Simulation summary

Q: What does PBE+D3 give for Cu2S [R-3m]?
A: The volume per atom is 19.1 A^3/atom.
Experiment gives Cu2S (P43212) a volume of 15.02 Å³/atom (diffraction).

Q: What does GGA-PBE give for Li2BiSbF12 [P-1] (remark: doubtful)?
A: The volume per atom is 14.5 A^3/atom.

Task: estimate the r²SCAN result for NaCdSb [#62] ((001) in-plane biaxial strain of +1.6%).
Answer: volume per atom 27.3 A^3/atom

Q: What does PET-MAD-S 1.6 (machine-learned potential) give for wurtzite gallium(III) nitride [#186] (under 8 GPa pressure)?
A: The volume per atom is 10.9 A^3/atom.
As measured, GaN (P63mc) at ambient pressure has a volume of 11.52 Å³/atom (diffraction).

Task: estimate the r²SCAN result for Ta2Zr4CN5 [P3m1].
Answer: volume per atom 12.1 A^3/atom

Task: estimate the GGA-PBE result for KSn₂Br₅ [#140].
Answer: volume per atom 33.7 A^3/atom

Task: estimate the GGA-PBE result for cubic BaTiO3 [Pm-3m] (+1% biaxial strain in the (001) plane).
Answer: volume per atom 13.3 A^3/atom
Experimentally, unstrained BaTiO3 (Pm-3m) has a volume of 12.86 Å³/atom (diffraction).

Q: What does rigid-ion Morse (force field) give for MgZnO2 [R-3m]?
A: The volume per atom is 9.3 A^3/atom.